Formula & Symmetry & System & Method & Remark & Result & experimental value \\
\hline
ordered AlP0.5As0.5 & P3m1, #156 & +3% biaxial strain in the (0001) plane & PBE+D3(BJ) & - & strain energy 20.66 meV per atom; ⟨σ_∥⟩ (tension positive) 4.898 GPa & - \\
Nb1 O10 Sb1 Ta2 & Pm, #6 & +2% uniaxial strain along [100] & PET-OMAD-S (machine-learned potential) & - & cell volume per atom 14 Å³/atom & - \\
As1 B1 & P63/mmc, #194 & +1.5% biaxial strain in the (0001) plane & LDA & without LO-TO splitting & ω_max(Γ) 799 cm^-1 & unstrained As1 B1 (zinc blende, F-43m): highest zone-centre phonon = 698 cm⁻¹ (single crystal, 294 K, Raman spectroscopy) \\
chalcopyrite CuGaTe2 & I-42d, #122 & +1.6% biaxial strain in the (001) plane & PBE0 & - & calculated lowest direct bandgap 1.640 eV & unstrained CuGaTe2 (chalcopyrite, I-42d): band gap = 1.18 eV \\
BaGaGeH & P3m1 & on the lattice of SrGaGeH & PBEsol & - & ⟨d_NN⟩ (Ba site, 3-fold coordination) 2.477 angstrom & - \\
CaFe3Cr4O12 (calcium iron chromium oxide) & Im-3, #204 & - & PBE+U & - & largest local spin magnetic moment μ_spin 4.260 Bohr magnetons & - \\
Ta3Mo2CrN6 (tantalum molybdenum chromium nitride) & P3m1, #156 & +1% biaxial strain in the (0001) plane, other dimensions held & PBEsol & - & electronic DOS in a window of about ±0.4 eV centered on the Fermi energy 0.448 states/eV per atom; strain energy 4.536 meV per atom; ⟨σ_∥⟩ (tension positive) 7.834 GPa & - \\
Co1 Ge1 Pt3 Si3 & Pm, #6 & - & r²SCAN+rVV10 & - & electronic DOS in a window of about ±0.2 eV centered on the Fermi energy 0.271 states/eV per atom & - \\
YVGe3 (yttrium vanadium germanide) & Cmmm, #65 & - & PBE & - & unit-cell parameter a 4.020 angstrom; b-axis lattice constant 24.01 angstrom; c 4.113 angstrom & - \\
Ge1 O6 Si1 Sn1 & P2, #3 & - & PBEsol & - & CBM effective mass 0.50 m_e & - \\
zinc-blende Si0.5Sn0.5 & - & - & MS2 & - & cell volume per atom 27 Å³/atom & - \\
Sr2HfZrO6 & I4/m & - & PBE & - & unit-cell parameter a 5.797 angstrom; c 8.364 angstrom; theoretical density 6.391 g/cm3; mean nearest-neighbor separation 2.197 angstrom; distance from oxygen to the closest atom in its first coordination shell 2.082 angstrom; d_max from O to its first coordination shell 2.108 angstrom & - \\